Simulation summary

Q: What does PW91 give for antifluorite dilithium selenide (pressurized to 6 GPa)?
A: The volume is 15.8 Å³/atom.
In experiments on Li2Se (Fm-3m) at ambient pressure, the volume is 18.05 Å³/atom (diffraction).

Task: estimate the PBEsol result for trigonal CaGaSiH (space group P3m1) ((0001) in-plane biaxial strain of -3%).
Answer: volume 15.8 Å³/atom
As measured, unstrained CaGaSiH (P3m1) has a volume of 17.26 Å³/atom (diffraction).

Q: What does PET-OMAD-S (machine-learned potential) give for ZnHgSe2 (space group P-4m2)?
A: The volume is 25.4 Å³/atom.

Task: estimate the r2SCAN result for B2 W0.5Mo0.5.
Answer: volume 15.8 Å³/atom

Q: What does WC give for trigonal Y3MgTl2 intermetallic (space group P-3m1)?
A: The volume is 26.1 Å³/atom.

Task: estimate the BLYP result for hexagonal cadmium(II) telluride (space group P63/mmc).
Answer: volume 30.6 Å³/atom
Experimentally, CdTe (F-43m) has a volume of 34.01 Å³/atom (diffraction).

Task: estimate the PW91 result for magnesium monoxide (pressurized to 9 GPa).
Answer: volume 9.3 Å³/atom
Measurements on MgO (Fm-3m) at ambient pressure find a volume of 9.34 Å³/atom (diffraction).

Q: What does PET-OMat-S (machine-learned potential) give for hexagonal diamond Si (space group P63/mmc) (+3% biaxial strain in the (10-10) plane)?
A: The volume is 21.4 Å³/atom.
Experimentally, unstrained Si (Fd-3m) has a volume of 20.02 Å³/atom (diffraction).

Task: estimate the PBE result for tetragonal ordered In0.5Sc0.5N (space group P-4m2).
Answer: volume 15.2 Å³/atom

Q: What does MACE-MPA-0 (machine-learned potential) give for δ-AuSn (pressurized to 4 GPa)?
A: The volume is 22.7 Å³/atom.
In the lab, AuSn (P63/mmc) at ambient pressure shows a volume of 22.35 Å³/atom (diffraction).

Q: What does r2SCAN give for zinc-blende beryllium monosulfide (+1.6% [111] uniaxial strain)?
A: The volume is 14.6 Å³/atom.

Task: estimate the LDA result for CuAu-ordered GaAs0.5P0.5.
Answer: volume 21.2 Å³/atom

Task: estimate the MS2 result for half-Heusler TiNiSn (space group F-43m) (at 7.5 GPa).
Answer: volume 16.1 Å³/atom
Measurements on TiNiSn (F-43m) at ambient pressure find a volume of 17.44 Å³/atom (diffraction).

Q: What does Tersoff (force field) give for wurtzite beryllium monoxide (space group P63mc) (pressurized to 20 GPa)?
A: The volume is 6.8 Å³/atom.
In experiments on BeO (P63mc) at ambient pressure, the volume is 6.90 Å³/atom (diffraction).

Task: estimate the WC result for rock-salt sodium bromide (space group Fm-3m).
Answer: volume 26.3 Å³/atom
In experiments on it, the volume is 26.64 Å³/atom (diffraction).

Q: What does PET-OMat-S (machine-learned potential) give for CaCu2Sb2 (space group P-3m1)?
A: The volume is 23.3 Å³/atom.